PBE run on TiAl₂ (Fm3̄m) (remark: without LO-TO splitting) finished: top zone-centre optical mode = 314 cm⁻¹
PBE run on CsCl-type LaZn (Pm-3m) (remark: without LO-TO splitting) finished: top zone-centre optical mode = 113 cm⁻¹
PET-OMAD-S (machine-learned potential) run on Mg₃Hg₄S₂Se₅ (R3m) (remark: without LO-TO splitting) finished: top zone-centre optical mode = 346 cm⁻¹
PBE+D3(BJ) run on hexagonal La₂O₃, (0001) in-plane biaxial strain of -2.4% (remark: without LO-TO splitting) finished: top zone-centre optical mode = 442 cm⁻¹; vs lab value: unstrained La2O3 (P-3m1): highest zone-centre phonon 408 cm⁻¹ (single crystal, Raman spectroscopy)